Ge1 N3 Y1 Zn1 (Cc) by HSE → calculated maximum gap around the Fermi energy 3.586 eV, calculated E_LUMO − E_HOMO 3.586 eV
In3Al2P3Sb2 (Cm), neutral P-on-Al antisite (next to 4 Sb), 30-atom cell by B1WC → calculated maximum gap around the Fermi energy 0.593 eV, calculated E_LUMO − E_HOMO 0.593 eV
Be1 Fr2 Se2 (Ibam), copper incorporated on the beryllium sublattice, 1 out of 6 by Hartree-Fock (remark: doubtful) → calculated maximum gap around the Fermi energy 7.693 eV
Ga4AlP2As3 (Imm2), Te substituting for As (site 2 of 3), 1 in 15 by HSE → calculated maximum gap around the Fermi energy 1.826 eV, calculated E_LUMO − E_HOMO 0.000 eV
Bi4 Ge1 Te7 (P-3m1), scandium incorporated on the bismuth sublattice (site 2 of 2), 1 out of 12 by HSE → calculated maximum gap around the Fermi energy 1.158 eV, calculated E_LUMO − E_HOMO 1.158 eV; vs experiment: undoped Bi4 Ge1 Te7 (P-3m1): band gap = 0.22 eV (0 K)
ordered MoS0.25Te1.75 (P1), neutral missing tellurium atom (site 7 of 7), supercell size: 24 atoms by HSE → calculated maximum gap around the Fermi energy 0.564 eV, calculated E_LUMO − E_HOMO 0.564 eV
Ba2 O6 Sn1 Zr1 (Fm-3m), selenium incorporated on the oxygen sublattice, 1 out of 24 by GGA-PBEsol → calculated maximum gap around the Fermi energy 3.182 eV, calculated E_LUMO − E_HOMO 3.182 eV; vs experiment: undoped BaZr0.5Sn0.5O3 (alloy, Pm-3m): band gap = 4.2 eV (UV-vis diffuse reflectance at room temperature)
Ge6 S1 Se1 Te4 (P3m1) by r2SCAN+rVV10 → calculated maximum gap around the Fermi energy 0.443 eV, calculated E_LUMO − E_HOMO 0.443 eV
tetragonal scheelite BiVO4 (I41/a), Ge substituting for V, 1 in 4 by vdW-DF → calculated maximum gap around the Fermi energy 2.061 eV, calculated E_LUMO − E_HOMO 0.000 eV
C1 Cl1 O2 Pb1 (C2/m) by DD-RSH-CAM → calculated maximum gap around the Fermi energy 5.633 eV, calculated E_LUMO − E_HOMO 5.633 eV
Ag2 F7 In1 Mg1 (Imma), thallium incorporated on the indium sublattice, 1 out of 4 by r2SCANh → calculated maximum gap around the Fermi energy 2.539 eV, calculated E_LUMO − E_HOMO 2.539 eV
As1 Cs1 Na2 (Pmmn), lithium incorporated on the sodium sublattice, 1 out of 16 by HSE → calculated maximum gap around the Fermi energy 0.733 eV, calculated E_LUMO − E_HOMO 0.733 eV